Simulation summary

| Crystal | Symmetry | System | experimental value | Method | Result |
|---|---|---|---|---|---|
| K2PdSiTe4 | I4/mcm | - | - | r²SCAN+rVV10 | magnetic moment 0.00 μB per atom |
| WNiPt | Pmmn, No. 59 | - | - | r2SCAN | volume 13.8 Å³ per atom |
| Hf4Ta2TlB8Bi | Imm2 | - | - | r2SCAN | mean surface energy of the equilibrium shape 0.67 J/m²; share of the equilibrium shape on its main form of face 80 %; flatness of the equilibrium shape 7.1; elongation of the equilibrium shape 1.11; sphericity of the equilibrium shape 0.51; formation energy of a 5 nm particle -0.631 eV per atom |
| Ca₃InP₃ | Pnma, No. 62 | - | - | r2SCAN | shear modulus 33 GPa; Young's modulus 82 GPa |
| chalcopyrite LiInS2 | I-42d | Cd on In's site | - | r²SCAN+rVV10, against HSE06's band edges | defect's donor level, below the conduction-band bottom 2.53 eV; dopant acceptor level above the valence-band top 0.77 eV; defect's deepest level, from the nearer band edge 0.77 eV |
| CuSbS₃ | R3̄, No. 148 | - | - | r²SCAN+rVV10 | shear modulus 23 GPa; Young's modulus 58 GPa |
| Mo₃AlB₈ | P6/mmm, No. 191 | - | - | r2SCAN | volume 8.7 Å³ per atom |
| Zr₆N₅ | C2/m, No. 12 | dilute-limit Cu incorporation | - | r2SCAN | heat of solution of Cu 1.67 eV; heat of solution of Cu at saturation 2.08 eV; change of volume by one atom of Cu 11.5 Å³; excess of the heat at saturation over that from the element 0.41 eV |
| ordered Mg₀.₅Cd₀.₅SnAs₂ | I4̄, No. 82 | - | - | r2SCAN | electronic permittivity by r2SCAN 11.69 |
| Mg₂Al₂Si₆C₇O₃ | P3̄m1, No. 164 | - | - | r²SCAN+rVV10 | density 3.26 g/cm³; energy above competing phases 31 meV/atom; cohesive energy 6.21 eV/atom |
| La2GaAlO6 | R-3 | (01-18) surface | - | r2SCAN | surface energy 1.44 J/m² |
| kotoite-type cobalt(II) orthoborate | - | - | volume 9.49 Å³/atom (diffraction) | r2SCAN | volume 9.4 Å³ per atom |
| La₂₇As₂₆I | Pm3̄m, No. 221 | (110) slab | - | r²SCAN+rVV10 | surface energy 0.82 J/m² |
| Li₈Co₇IrC₃₂O₃₂ | P4̄3m, No. 215 | - | - | r2SCAN | density 1.86 g/cm³; energy above competing phases 343 meV/atom; cohesive energy 5.68 eV/atom |
| Na₂AuAs | Cmcm, No. 63 | - | - | HSE06 | calculated band gap 0.79 eV |
| RhTa₂F₁₂·2H₂O | P1̄, No. 2 | - | - | r²SCAN+rVV10 | density 4.75 g/cm³; energy above competing phases 56 meV/atom; cohesive energy 4.82 eV/atom |